Simulation summary

| crystal | symmetry | case | method | remark | result | expt. |
|---|---|---|---|---|---|---|
| rhombohedral RuPdGe2Si2 | No. 166 | - | LDA (VWN) | - | density of states within about 0.2 eV of the Fermi level 0.438 states/eV per atom | - |
| orthorhombic In3TlAl2Sb6 | No. 25 | - | PET-MAD-S 1.6 (machine-learned potential) | - | bulk modulus 44 GPa | - |
| trigonal Ti5Mo4 | No. 164 | (10-10) biaxial strain, ε = +2.4% | PET-OMat-S (machine-learned potential) | - | volume 16.3 Å³/atom | - |
| AlBP2 | R3m | on the lattice of AlBAs2 | GGA-PBEsol | - | bulk modulus 60 GPa | - |
| cubic Ba2TiSnO6 | No. 225 | (001) biaxial strain, ε∥ = -2.25%, ε⊥ = 0 | AM05 | - | energy relative to the unstrained cell 17.52 meV/atom; mean in-plane stress, positive in tension -9.909 GPa | - |
| rhombohedral Co4Ag | No. 166 | constrained to the Co4Cu lattice | HSE | - | magnetic moment 1.45 μB/atom | - |
| Mn2AlB2 MAB phase | Cmmm | +1.2% biaxial strain in the (001) plane | TASK | - | density of states within about 0.2 eV of the Fermi level 0.495 states/eV per atom; spin polarisation near the Fermi level -52.34 %; largest spin moment on one atom 2.650 μB | unstrained Mn2AlB2 (Cmmm): ordered moment 0.71 μB (for Mn, 1.6 K, neutron powder diffraction) |
| trigonal Pb5Si10C | No. 156 | - | HSE | doubtful: it includes the strain energy of another functional's geometry | formation energy 0.45 eV/atom | - |